DFT results

cupric oxide (CuO) (I4/m), substitutional Ag on the Cu site (Ag_Cu), 1/16 substitution by TM → N(E) within ~0.4 eV of E_F 0.511 states/eV per atom
Ca1 Cu3 O4 (Pm-3n), neutral O vacancy (V_O), 32-atom simulation cell by HSEsol → N(E) within ~0.4 eV of E_F 0.262 states/eV per atom
Mg5 Zn1 (P4/mmm), neutral H in an interstitial position (H_i), Zn-rich case, periodic cell with 54 atoms by SCAN+rVV10 (remark: doubtful: it includes the strain energy of another functional's geometry) → formation energy 0.02 eV
Ge2 Mo1 Zr2 (P4/mbm), substitutional Hf on the Zr site (Hf_Zr), 1/12 substitution by HSE06 hybrid DFT → N(E) within ~0.4 eV of E_F 0.265 states/eV per atom
SnO2 (C2/m) by DFT (PBEsol) → bulk modulus B 132 GPa; vs experiment: SnO2 (P42/mnm): bulk modulus 212.3 GPa (single crystal, 298 K, ultrasonic pulse superposition)
Ca1 Fe2 P1 Si1 (I4mm), neutral Ca vacancy (V_Ca), 25 atoms per supercell, pure elements as reference by DFT-LDA (remark: doubtful: it includes the strain energy of another functional's geometry) → formation energy 5.24 eV
EuRhAl4Si2 (P4/mmm), Pd substituting for Rh, 1 in 4 by DFT (PBEsol) → N(E) within ~0.4 eV of E_F 0.519 states/eV per atom, electron spin polarization in an energy window around E_F 50.10 %, net spin magnetic moment per cell 27.44 Bohr magnetons, largest on-site spin moment 6.744 Bohr magnetons
N1 Nb1 O3 Zr1 (P2_1), neutral O vacancy (V_O) (next to 1 Nb and 2 Zr), 24 atoms per supercell, pure elements as reference by SOGGA11 (remark: doubtful: it includes the strain energy of another functional's geometry) → formation energy 4.58 eV
Ag1 In2 Na1 Te4 (I-42m), (100) slab, 16.0 Å slab by HSE06 hybrid DFT → specific surface energy 0.50 J m-2
As2 Nb3 P1 (Imm2) by r2SCAN meta-GGA → volume per atom 17.0 A^3/atom
LaRhNiSnSb (P4/nmm) by AM05 → N(E) within ~0.4 eV of E_F 0.606 states/eV per atom
B3 N2 P1 (I-4m2), (100) slab, 5.5 Å slab by HSE06 hybrid DFT → calculated lowest direct band-gap energy E_dir 2.418 eV